Calculated properties

Within r²SCAN+rVV10, GeF4 (I4/mmm) is found to have a volume of 11.1 Å³ per atom. When GeF4 (I-43m) is measured, the volume is 16.50 Å³/atom (diffraction).
Rb2Co3S4 (101) (Ibam) (top layer S, then S) was studied in r²SCAN, where its moment within spheres of topmost atoms (Co) equals 2.01 μB.
Within r²SCAN+rVV10 with HSE06 band edges, a Sb vacancy in SrMg2Sb2 (P-3m1) (remark: further charges may be stable) is found to have a unpaired electrons (charge +2) of 1 and a unpaired electrons (charge +1) of 0.00.
Within r²SCAN+rVV10, AgPuCl4 (C2/m) is found to have a net moment of 0.00 μB per atom.
Within r²SCAN with HSE06 band edges, a C-on-Ge substitution in NbRhGe (F-43m) (in the growth that favours it most) (remark: further charges may be stable) is found to have a formation energy with Fermi level in mid gap of 4.51 eV.
C40 TaSi2 (10-10) (P6_222) (top layer half a layer of Ta, then 2 Si) was studied in r²SCAN, where its work function equals 4.02 eV. Experimentally, TaSi2 (P6222) has a work function of 4.71 eV (298 K).
hexagonal C40 TiSi2 (10-10) (top layer half a layer of Ti, then 2 Si) was studied in r²SCAN, where its work function equals 3.83 eV. Experiment gives TiSi2 (Fddd) a work function of 3.95 eV.
Within r²SCAN+rVV10, Bi3SbS6 (P2_1/m) is found to have an exfoliation energy of 50.2 meV/Å², an exfoliation energy of 117 meV/atom and an exfoliation energy without relaxing the layer of 77.8 meV/Å².
Ag2PdF4 (213) (I4/mmm) (top layer F (out of AgF2), then AgF (out of AgF2) and Pd, from the bulk band edges) was studied in r²SCAN, where its electron affinity equals 4.69 eV.
Within r²SCAN, Y2Mo2C3 (31-1) (C2/m) (top layer Mo, then Y2C3) is found to have a work function of 3.47 eV.
A Sm-on-In substitution in InF3 (R-3c) was studied in r²SCAN with HSE06 band edges, where its zero phonon line (electron capture at charge +1) equals 4.46 eV, its relaxation energy (electron capture at charge +1) equals 2.26 eV, its mean phonon energy (electron capture at charge +1) equals 30 meV, its lower bound on the Huang Rhys factor (electron capture at charge +1) equals 76.4, its classical barrier to nonradiative capture (electron capture at charge +1) equals 0.53 eV and its emission peak if radiative (electron capture at charge +1) equals 2.20 eV.
Within r²SCAN+rVV10, a self-trapped hole in Ba2AsSe3Br (Pnma) (remark: no self-trapped carrier was found) is found to have a trapping energy of 0.00 eV.